Simulation summary

Sc6Ni5 (100) surface in Immm, spin-restricted; r2SCAN; work function: 3.5 eV
barium monosilicide (010) surface in Cmcm; r2SCAN+rVV10; work function: 1.7 eV
1T-palladium diselenide (0001) surface; r2SCAN; work function: 5.3 eV; vs measured: PdSe2 (puckered pentagonal layered, Pbca): work function 4.88 eV (film, 20 layers, Kelvin probe force microscopy)
CoNiSi in Pnma, (001) surface; r2SCAN; work function: 4.6 eV
beta-diniobium carbide (11-22) surface in P-31m; r2SCAN; work function: 3.7 eV
Pd4Au3 in Immm, (015) surface; r2SCAN; work function: 5.2 eV
cadmium diarsenide (11-20) surface in P-3m1; r2SCAN+D4; work function: 4.3 eV
Re2N (0001) surface in P63/mmc; PBEsol; work function: 5.8 eV
A15 trimolybdenum silicide (211) surface; r2SCAN; work function: 4.2 eV
Zr3In (30-31) surface in P63/mmc; r2SCAN; work function: 3.9 eV
BaMg4Ag (102) surface in Pmma; r2SCAN; work function: 2.9 eV
TmHgO in P4/nmm, (102) surface; r2SCAN; work function: 3.3 eV
Nb3Al2 (110) surface in P4/mbm; r2SCAN; work function: 3.6 eV
ZrNbSi (001) surface in I4/mmm; r2SCAN; work function: 3.0 eV
bcc Fe in Im-3m, (100) surface; r2SCAN+rVV10; work function: 3.8 eV; vs measured: work function 4.67 eV (α, single crystal, (100) face, electropolished, cleaned by argon ion bombardment and annealing)
Fe3Co (311) surface in P4/mmm; r2SCAN; work function: 4.2 eV
HfTaAs in Pnma, (210) surface; r2SCAN; work function: 4.0 eV
BaNiIn2 (041) surface in Cmcm, spin-restricted; r2SCAN; work function: 3.0 eV
Rh2Sn in Pnma, (001) surface; r2SCAN+rVV10; work function: 4.7 eV
Fe7Ge (101) surface in I4/mmm; r2SCAN; work function: 4.3 eV
Nb4Co4Si7 in I4/mmm, (301) surface, no spin; r2SCAN; work function: 4.7 eV
MnP-type nickel monosilicide (001) surface, spin-restricted; r2SCAN; work function: 4.5 eV; vs measured: NiSi (Pnma): work function 4.84 eV
NiRh3 in P63/mmc, (20-21) surface; r2SCAN; work function: 4.9 eV
Sr2CaSi2N2 (11-1) surface in P21/m; r2SCAN; work function: 2.1 eV
YWN2 (012) surface in Pnma; r2SCAN; work function: 3.7 eV
Hf3Al2 (211) surface in P42/mnm; r2SCAN; work function: 4.0 eV
W3Ni2N (100) surface in P4132, spin-restricted; r2SCAN; work function: 4.5 eV
YHf2N3 (112) surface in I4/mmm; r2SCAN; work function: 2.2 eV
Sc6InS3 in P21/m, (10-3) surface; r2SCAN; work function: 3.4 eV
V6Mo5Fe in Immm, (123) surface; r2SCAN; work function: 4.6 eV
SrLa2Ga6 (11-21) surface in P6/mmm; r2SCAN; work function: 3.6 eV
SrPd2Bi2 in P21/m, (013) surface; r2SCAN+rVV10; work function: 3.9 eV